Calculated properties

Formula	Space group	System	measured	Method	Remark	Result
HfTiN	P3m1	neutral Ti self-interstitial (Tiᵢ), 27-atom simulation cell, with respect to the elemental phases	-	SG4	doubtful: it includes the strain energy of another functional's geometry	E_form 3.44 eV
NbMnRh6	P4/mmm	neutral Mn vacancy, 32-atom cell	-	SOGGA	-	DOS near E_F (about ±0.4 eV) 1.050 states/eV per atom; spin polarization ratio near the Fermi energy 14.15 %; net μ_spin per cell 8.87 μB; largest on-site spin moment 3.300 μB
Ba2Sr8Mg	C2/m	-	-	PBEsol	-	Debye temperature (elastic) 128.7 K
BaYSe2F	P4/mmm	Sr substituting for Y, 1 in 8	-	PET-OMAD-S (machine-learned potential)	-	substitution energy 1.46 eV
ZrTiPd	P4/nmm	-	-	r²SCAN+rVV10	doubtful: it includes the strain energy of another functional's geometry	ΔH_f -0.47 eV per atom
NaFeP	P4/nmm	(101)-oriented surface, 6.5 Å slab	-	r²SCAN	-	magnetization M 0.40 μ_B/atom
In₂SeS	P6₃mc	free-standing 2D crystal, 2 ML	-	HSE06+D3	-	computed bandgap energy 2.10 eV
Y₂LuScO₆	P6̄m2	(112̄0)-oriented surface, 7.2 Å slab	-	HSE06	-	conduction band minimum below the vacuum level 1.43 eV
Hf2SSe3	Pmn21	sheet, 2 layers	bulk Hf2SSe3 (alloy, P-3m1): band gap 1.35 eV (300 K, optical absorption edge)	HISS	-	computed bandgap energy 1.59 eV
PtNi₃Al₄	I4/mmm	-	-	HSE06	-	DOS near E_F (about ±0.4 eV) 0.317 states/eV per atom
VW₂GeSi₅	Fmm2	(100)-oriented surface, 6.8 Å slab	-	MACE-MPA-0 (machine-learned potential)	-	surface energy γ 1.76 J/m^2
PdNi	P3m1	(112̄0)-oriented surface, 4.0 Å slab	-	HSE06	-	computed bandgap energy 0.00 eV
LaPrLi₂In₁₀	I4/mmm	-	-	optPBE-vdW	doubtful: it includes the strain energy of another functional's geometry	ΔH_f -0.32 eV per atom
tetragonal Cs₂AgF₄	-	(001)-oriented surface, 14.4 Å slab	-	PBEsol	-	surface energy γ 0.12 J/m^2
IrPTe	Pmn2₁	-	-	SevenNet-l3i5 (machine-learned potential)	-	ΔH_f -0.48 eV per atom
Mn₂Ge	P6₃/mmc	substitutional Ag impurity at the Mn site (Ag_Mn) (11-fold site), doped with 25% silver	-	WC	-	DOS near E_F (about ±0.4 eV) 0.905 states/eV per atom; spin polarization ratio near the Fermi energy -44.04 %; net μ_spin per cell 10.21 μB; largest on-site spin moment 3.451 μB